DFT results

CHGNet 0.3.0 (machine-learned potential) run on rutile MgF2 (P42/mnm), -2% biaxial strain in the (001) plane (remark: without LO-TO splitting) finished: top zone-centre optical mode = 465 1/cm [expt.: unstrained MgF2 (rutile, P42/mnm): highest zone-centre phonon 511.2 cm⁻¹ (single crystal, 300 K, Raman spectroscopy)]
r²SCAN run on GdAlH6 (R-3m), on the lattice of PrAlH6 finished: highest spin moment of any atom = 6.758 μ_B
HSEsol run on hexagonal Hf6Sn2As (P-62m) finished: cell volume per atom = 20.5 A^3/atom
LDA run on hexagonal ReNi7 (P-6m2) finished: D(E) averaged from about 0.2 eV below to about 0.2 eV above EF = 1.339 states/eV per atom